Simulation summary

1. ZrPtAl in Pnma: r2SCAN, from the optical spectrum plasma energy of the free electrons 3.56 eV
2. Li6Cu8Zn15 in R-3m: r2SCAN, from the optical spectrum plasma energy of the free electrons 7.61 eV
3. Ca2 Cd2 Mg1 in I4/mmm: r2SCAN, from the optical spectrum plasma energy of the free electrons 4.68 eV
4. Ca1 N2 Ta1 in R-3m: r2SCAN+rVV10, from the optical spectrum plasma energy of the free electrons 5.40 eV
5. Ga6 Mg11 Na2 in R-3m: r2SCAN, from the optical spectrum plasma energy of the free electrons 5.02 eV
6. Be1 Os2 Si1 in Fm-3m, wavelength: 400, thickness: 10: r2SCAN, from the optical spectrum plasma energy of the free electrons 8.88 eV
7. Ti2CF2 MXene, wavelength: 633, thickness: 10: PBEsol, from the optical spectrum plasma energy of the free electrons 4.12 eV
8. Te4 Ti1 Zr1 in P2/m: r2SCAN+rVV10, from the optical spectrum plasma energy of the free electrons 2.28 eV
9. nickel disilicide in Fm-3m: r2SCAN, from the optical spectrum plasma energy of the free electrons 5.37 eV [lab value: plasma energy = 4.6 eV (Drude fit to optical constants)]
10. Hf1 N2 Sc1 in Fd-3m: r2SCAN, from the optical spectrum plasma energy of the free electrons 6.56 eV
11. Hg1 Li2 in P6/mmm: r2SCAN, from the optical spectrum plasma energy of the free electrons 7.10 eV
12. Ac1 Au2 in P6/mmm: r2SCAN, from the optical spectrum plasma energy of the free electrons 5.31 eV
13. O2 Rh1 Sc2 in I4/mmm: r2SCAN+rVV10, from the optical spectrum plasma energy of the free electrons 3.46 eV
14. Au4 Ca1 Zn2 in I4/mmm: r2SCAN+rVV10, from the optical spectrum plasma energy of the free electrons 5.88 eV
15. Li4SnSb3 in P4/mmm: r2SCAN+rVV10, from the optical spectrum plasma energy of the free electrons 6.61 eV
16. Nb1 Ta2 in I4/mmm: r2SCAN, from the optical spectrum plasma energy of the free electrons 8.31 eV
17. Br1 Cl1 F1 Zr1 in P21/m: r2SCAN, from the optical spectrum plasma energy of the free electrons 2.59 eV
18. Au1 Cd1 O6 Pb2 in Cmmm, wavelength: 633, thickness: 200: PBEsol, from the optical spectrum plasma energy of the free electrons 2.38 eV
19. Al2 Li6 Sn1 in P-3m1: r2SCAN, from the optical spectrum plasma energy of the free electrons 3.87 eV
20. Ba2 Bi1 O6 Pt1 in Fm-3m: r2SCAN, from the optical spectrum plasma energy of the free electrons 3.19 eV
21. Ba1 Bi2 Cd1 in I4/mmm: r2SCAN+rVV10, from the optical spectrum plasma energy of the free electrons 3.65 eV
22. 3R-tantalum disulphide: r2SCAN, from the optical spectrum plasma energy of the free electrons 3.00 eV [lab value: TaS2 (P63/mmc): plasma energy = 2.98 eV (single crystal, in the basal plane, in-plane reflectivity)]
23. F3 K8 O1 in R-3m: r2SCAN+rVV10, from the optical spectrum plasma energy of the free electrons 2.51 eV
24. Ir1 P1 Th1 in P-6m2: r2SCAN, from the optical spectrum plasma energy of the free electrons 3.04 eV